1. NiPdSn2 [P2_1/m]: r2SCAN meta-GGA volume 17.7 Å³ per atom
2. Pd4Te3SeCl8 [Cm]: r2SCAN+D3(BJ) mean electron effective mass 0.73 electron masses
3. CoAu6 [R-3m]: EAM (force field) shear modulus (Hill average) 32.08 GPa, Young's modulus (Hill average) 90.59 GPa, elastic constant C11 230.3 GPa, elastic constant C12 151.8 GPa, elastic constant C13 137.3 GPa, elastic constant C33 227.2 GPa
4. LaMnGe [P4/nmm], +2% strain along [001], no Poisson relaxation: r2SCAN+SOC density of states within about 0.2 eV of the Fermi level 0.921 states/eV per atom, largest spin moment on one atom 3.489 μB, largest orbital moment on one atom, in size 0.003 μB [experiment: unstrained LaMnGe (P4/nmm): ordered moment = 2.41 μB (for Mn, 280 K, neutron powder diffraction)]
5. Zr2Cr2CN3 [Imm2]: r2SCAN-L net magnetic moment 0.20 μB per atom
6. LaYbH2O4 [Pm]: HSE06 hybrid DFT lattice constant a 4.330 Å, lattice constant b 3.722 Å, lattice constant c 6.147 Å, density 6.681 g/cm³, mean distance to the nearest neighbour 1.622 Å, β of the conventional cell 108.5 °
7. V7Ru [I4/mmm], -1.5% uniaxial strain along [001]: SOGGA11 calculated band gap 0.00 eV
8. Br [I4/mmm]: GW (G₀W₀@PBE) calculated band gap 0.00 eV
9. MoCr3Al2C2 [P3m1], (10-10) biaxial strain, ε = +0.5%: HSE06 hybrid DFT volume 11.4 Å³ per atom
10. Zr3Pd3Al2Ga [Amm2], Amm2 ordered phase, 33% dissimilar pairs: SevenNet-l3i5 (machine-learned potential) (remark: doubtful: it relaxed to a cell whose proportions differ from the given one's by over 8%) volume 18.0 Å³ per atom
11. NbV5 [Cmmm], -1.5% biaxial strain in the (001) plane, other dimensions held: DFT (PBEsol) density of states within about 0.2 eV of the Fermi level 1.625 states/eV per atom, energy relative to the unstrained cell 8.373 meV/atom, mean in-plane stress, positive in tension -6.829 GPa
12. C12H16Cl4N2O6Pt [P-1], P = 2 GPa: DFT-LDA (remark: doubtful) hole mass (harmonic mean over directions) 2.077 m_e
13. Mg4Ce2PtCu [Amm2], +3.38% shear strain between [100] and [010]: DFT (PBEsol) net magnetic moment 0.21 μB per atom
14. InV4Cu3O12 [Im-3]: r2SCAN meta-GGA formation energy -1.94 eV per atom
15. ScIrCoGe [F-43m]: r2SCAN meta-GGA net magnetic moment 0.26 μB per atom
16. RnF3 [P2_1/c]: rVV10 volume 18.9 Å³ per atom